DFT results

Compound	Space group	Case	Method	Result	expt.
SnF$_{2}$Br$_{2}$	Cmmm	-	PBE+D3(BJ)	ρ 3.718 g/cm^3; average nearest-neighbor distance 2.257 angstrom; a-axis lattice constant 4.241 angstrom; length of lattice vector b 15.74 angstrom; c-axis lattice parameter 4.236 angstrom; average Sn-site bond length (4 nearest neighbors) 2.119 angstrom	-
NbMoSe$_{3}$Te	P3m1	-	rVV10	ρ 6.521 g/cm^3; average nearest-neighbor distance 2.644 angstrom; a-axis lattice constant 3.488 angstrom; c-axis lattice parameter 13.38 angstrom; average Mo-site bond length (6 nearest neighbors) 2.603 angstrom	-
Ag$_{2}$LaPS$_{4}$	C2/m	-	DFT-PBEsol	ρ 5.558 g/cm^3; average nearest-neighbor distance 2.572 angstrom; a-axis lattice constant 11.61 angstrom; length of lattice vector b 3.872 angstrom; c-axis lattice parameter 6.962 angstrom; β (conventional cell) 101.3 °	-
GeSb2Se2Te2	I-4m2	-	DFT-r2SCAN	ρ 6.082 g/cm^3; average nearest-neighbor distance 2.880 angstrom; a-axis lattice constant 5.935 angstrom; c-axis lattice parameter 11.31 angstrom; average Sb-site bond length (6 nearest neighbors) 2.966 angstrom	-
Ge3TiO8	P2/m	-	DFT-PBEsol	ρ 5.632 g/cm^3; average nearest-neighbor distance 1.899 angstrom; a-axis lattice constant 4.480 angstrom; length of lattice vector b 2.891 angstrom; c-axis lattice parameter 8.963 angstrom; β (conventional cell) 90.08 °	-
BiSc$_{6}$AlN$_{8}$	Pmm2	-	DFT-PBE	ρ 5.392 g/cm^3; average nearest-neighbor distance 2.215 angstrom; a-axis lattice constant 3.192 angstrom; length of lattice vector b 4.607 angstrom; c-axis lattice parameter 12.94 angstrom; average Bi-site bond length (6 nearest neighbors) 2.420 angstrom	-
Sn$_{2}$Pb$_{3}$Si$_{3}$	P3m1	-	DFT-PBE	ρ 6.099 g/cm^3; average nearest-neighbor distance 2.688 angstrom; a-axis lattice constant 4.416 angstrom; c-axis lattice parameter 15.21 angstrom; average Pb-site bond length (4 nearest neighbors) 2.857 angstrom	-
Mg$_{3}$CdZn$_{2}$Te$_{6}$	Pm	-	DFT-r2SCAN	ρ 4.645 g/cm^3; average nearest-neighbor distance 2.723 angstrom; a-axis lattice constant 7.771 angstrom; length of lattice vector b 4.495 angstrom; c-axis lattice parameter 11.07 angstrom; β (conventional cell) 90.04 °	-
ordered Hg$_{0.5}$Zn$_{0.5}$S	R3m	-	DFT-PBEsol	ρ 6.170 g/cm^3; average nearest-neighbor distance 2.376 angstrom; a-axis lattice constant 3.956 angstrom; average Hg-site bond length (4 nearest neighbors) 2.515 angstrom	-
KLiO	F$\bar{4}$3m	-	DFT-PBE	ρ 2.058 g/cm^3; average nearest-neighbor distance 2.533 angstrom; a-axis lattice constant 5.850 angstrom; average Li-site bond length (4 nearest neighbors) 2.533 angstrom	-
rock-salt PbSe	Fm$\bar{3}$m	-	DFT-PBEsol	ρ 8.359 g/cm^3; average nearest-neighbor distance 3.052 angstrom; a-axis lattice constant 6.104 angstrom; average Se-site bond length (6 nearest neighbors) 3.052 angstrom	density = 8.1 g/cm³ (clausthalite, cubic, single crystal), a = 6.105 Å (120 K, diffraction)
NiAuZn$_{2}$Ge$_{2}$	R3m	-	DFT-PBEsol	ρ 8.960 g/cm^3; average nearest-neighbor distance 2.419 angstrom; a-axis lattice constant 4.046 angstrom; c-axis lattice parameter 20.86 angstrom; average Ni-site bond length (8 nearest neighbors) 2.423 angstrom	-
InGaAl2S6	R3	-	DFT-PBEsol	ρ 3.875 g/cm^3; average nearest-neighbor distance 2.401 angstrom; a-axis lattice constant 6.192 angstrom; c-axis lattice parameter 16.68 angstrom; average S-site bond length (4 nearest neighbors) 2.478 angstrom	-
NbSiC2	P63mc	-	DFT-PBEsol	ρ 4.947 g/cm^3; average nearest-neighbor distance 1.954 angstrom; a-axis lattice constant 3.195 angstrom; c-axis lattice parameter 22.02 angstrom; average Nb-site bond length (4 nearest neighbors) 2.073 angstrom	-
HfZrGe$_{2}$O$_{8}$	Pmmm	-	DFT-PBE	ρ 6.526 g/cm^3; average nearest-neighbor distance 1.989 angstrom; a-axis lattice constant 3.091 angstrom; length of lattice vector b 6.661 angstrom; c-axis lattice parameter 6.710 angstrom; average Ge-site bond length (8 nearest neighbors) 2.267 angstrom	-
CuGaSn$_{2}$O$_{6}$	Pmm2	-	DFT-PBEsol	ρ 6.515 g/cm^3; average nearest-neighbor distance 2.024 angstrom; a-axis lattice constant 3.120 angstrom; length of lattice vector b 7.728 angstrom; c-axis lattice parameter 4.933 angstrom; average Ga-site bond length (8 nearest neighbors) 2.274 angstrom	-
Cs2RuCl6	Fm-3m	-0.75% uniaxial strain along [001]	DFT-PBEsol	ρ 3.758 g/cm^3; average nearest-neighbor distance 2.599 angstrom; shortest Cs nearest-neighbour distance 3.564 angstrom; maximum first-shell bond length around cesium 3.581 angstrom; average Poisson strain 0.250 %	-
Zn$_{3}$PSb	Cmme	at 16 GPa	DFT-PBEsol	ρ 6.938 g/cm^3; average nearest-neighbor distance 2.343 angstrom; average Sb-site bond length (6 nearest neighbors) 2.799 angstrom	-
NaAg$_{3}$I$_{4}$	P$\bar{4}$3m	-0.75% (001) biaxial strain	DFT-PBEsol	ρ 4.946 g/cm^3; average nearest-neighbor distance 2.833 angstrom; shortest Na nearest-neighbour distance 3.007 angstrom; maximum first-shell bond length around sodium 3.007 angstrom; out-of-plane strain ε$_{⊥}$ for the (001) orientation 1.236 %	-
Sn$_{8}$S$_{2}$Se$_{3}$Te$_{3}$	Pmm2	-	DFT-PBE	ρ 5.691 g/cm^3; average nearest-neighbor distance 2.876 angstrom; a-axis lattice constant 4.354 angstrom; length of lattice vector b 8.704 angstrom; c-axis lattice parameter 12.57 angstrom; mean distance between the Sn site and its first-shell neighbors 3.078 angstrom	-
perovskite RbMnF3	Pm-3m	-2% biaxial strain in the (001) plane	DFT-PBEsol	ρ 4.513 g/cm^3; average nearest-neighbor distance 2.247 angstrom; shortest Rb nearest-neighbour distance 2.914 angstrom; maximum first-shell bond length around rubidium 2.970 angstrom; out-of-plane strain ε$_{⊥}$ for the (001) orientation 1.656 %	unstrained RbMnF3 (Pm-3m): density = 4.356 g/cm³ (single crystal)
NbMoTe$_{4}$	P$\bar{6}$m2	-	rev-vdW-DF2	ρ 7.473 g/cm^3; average nearest-neighbor distance 2.768 angstrom; a-axis lattice constant 3.604 angstrom; c-axis lattice parameter 13.81 angstrom; average Nb-site bond length (6 nearest neighbors) 2.793 angstrom	-
Ga$_{2}$InB$_{3}$P$_{6}$	R3	at 3 GPa	rev-vdW-DF2	ρ 4.204 g/cm^3; average nearest-neighbor distance 2.002 angstrom; mean distance between the P site and its first-shell neighbors 1.945 angstrom	-
Ga2Sn	P63/mmc	-	DFT-PBEsol	ρ 6.805 g/cm^3; average nearest-neighbor distance 2.895 angstrom; a-axis lattice constant 4.967 angstrom; c-axis lattice parameter 5.897 angstrom; mean distance between the Ga site and its first-shell neighbors 3.137 angstrom	-